Computed values

At the GFN1-xTB (tight binding) level, W₄GaSe₈ [F-43m] (remark: doubtful: the average over energy may be far from the value at the Fermi level itself, and can even change the other way) shows a density of states N(E) averaged over approximately EF ± 0.4 eV of 0.398 states/eV per atom. At the PBE level, a 2D sheet of InSb₃Te₆ (using the BiSb₃Te₆ cell parameters) (remark: doubtful) shows a conduction band minimum below the vacuum level of 4.8 eV. According to PBE0, PbFBr [P4/nmm] has a calculated Eg of 4.4 eV. In experiments on SiC (F-43m), the highest zone-centre phonon is 797.5 cm⁻¹ (3C (zinc blende), 292 K, FTIR reflectance). At the PBE level, β-SiC (remark: without LO-TO splitting) shows a highest phonon wavenumber at q = 0 (without LO–TO splitting) of 777 cm-1.